PtS₃SeSn (space group No. 46), neutral antisite Se on the S sublattice (next to 2 Pt and 1 Sn), 24-atom supercell, referenced to the pure elements; PET-OMat-S (machine-learned potential); defect formation energy 0.03 eV
Ca2GaSb (space group Amm2), (010) surface, 9.2 Å film; DFT (PBEsol); density of states within about 0.2 eV of the Fermi level 0.686 states/eV per atom
CeOPRu (100) surface (space group No. 129), film thickness 7.9 Å; DFT (PBEsol); work function 3.82 eV
GeO₈Zr₃ (space group No. 121); DFT (PBEsol); volume 10.9 Å³ per atom [observed: volume 10.91 Å³/atom (diffraction)]
CoCuNi₂ (space group No. 99); DFT (PBE); density of states within about 0.2 eV of the Fermi level 1.100 states/eV per atom; mean Fermi velocity 2.587 10⁵ m/s; spin polarisation near the Fermi level -65.87 %; largest spin moment on one atom 1.704 μB
GaIn₃Se₄ (space group No. 8), nanosheet, number of layers: 2; PBE+D3(BJ); calculated band gap 1.03 eV
C₅Hf₃NbTi (space group No. 8), neutral antisite Ti on the Hf sublattice (site 1 of 3), 30-atom supercell; DFT (PBEsol); mean outward shift of the defect site's first shell of neighbours -0.045 Å; largest shift of a host atom 0.051 Å
Ag₂S (silver sulfide) (space group No. 63), (010) surface, film thickness 13.9 Å; PBE+D3; electron affinity 4.48 eV [observed: Ag2S (P21/c): electron affinity 3.66 eV]
CaMg₂ (space group No. 194); DFT (PBEsol); density of states within about 0.4 eV of the Fermi level 0.669 states/eV per atom
Al₂AuCu (001) surface (space group No. 11), film thickness 18.9 Å; DFT-LDA; work function 4.45 eV
LuMg, (112̄0) thin film, thickness ≈ 10 Å; DFT-LDA; density of states within about 0.2 eV of the Fermi level 1.418 states/eV per atom
beta-silicon nitride (0001) surface, film thickness 7.3 Å; DFT (PBE) (remark: doubtful: it includes the strain energy of another functional's geometry); surface energy 2.68 J/m² [observed: Si3N4 (phase not stated): mean surface energy 1.8 J/m² (clean powder)]